DFT results

Na8InHg3Pb4 [P-6m2, No. 187], +1.5% (0001) biaxial strain by DFT (PBE) -> volume per atom 31.2 Å³ per atom
Hf2VPtSi4 [Pm] by r2SCAN meta-GGA -> volume per atom 15.9 Å³ per atom
SrMn2Sb2 [P-3m1, No. 164] by DFT (PBEsol) (remark: not the ground state) -> volume per atom 24.6 Å³ per atom
YAlSe3 [R32, No. 155], -3% (0001) biaxial strain by DFT (PBEsol) -> volume per atom 23.5 Å³ per atom
V6RuGe [Pm-3, No. 200] by DFT (PBE) -> volume per atom 13.6 Å³ per atom
BaTiO3 [I4/m], -1% biaxial strain in the (001) plane by DFT (PBE) -> volume per atom 15.5 Å³ per atom; vs expt.: unstrained BaTiO3 (R3m): volume 12.83 Å³/atom (diffraction)
MoReS2Te2 [Imm2, No. 44], +2% (001) biaxial strain by DFT (PBEsol) -> volume per atom 21.6 Å³ per atom
ordered Co2Hf0.5Zr0.5Si2 [P4/mmm, No. 123] by DFT (PBEsol) -> volume per atom 13.1 Å³ per atom
TaAl2 [P6222, No. 180], at a pressure of 12 GPa by EAM (force field) -> volume per atom 16.0 Å³ per atom
Ba2AsTaO6 [P4/mmm, No. 123] by r2SCAN meta-GGA -> volume per atom 14.1 Å³ per atom
Ta2MoCo9 [R-3m, No. 166], +0.8% strain applied along the [0001] axis by EAM (force field) -> volume per atom 12.3 Å³ per atom
Hg2SSe [Amm2] by rVV10 -> volume per atom 24.8 Å³ per atom
cupric oxide [P42/mmc, No. 131], -2% strain applied along the [100] axis by PET-OMat-S (machine-learned potential) -> volume per atom 11.0 Å³ per atom; vs expt.: unstrained CuO (C2/c): volume 9.85 Å³/atom (diffraction)
Tl4AgInH8 [Cmmm] by DFT-LDA -> volume per atom 16.4 Å³ per atom
Pd4SiGe3 [Pm] by r2SCAN meta-GGA -> volume per atom 15.8 Å³ per atom
MgZnO2 [P4/mmm], +1% uniaxial strain along [100] by DFT (PBE) -> volume per atom 10.1 Å³ per atom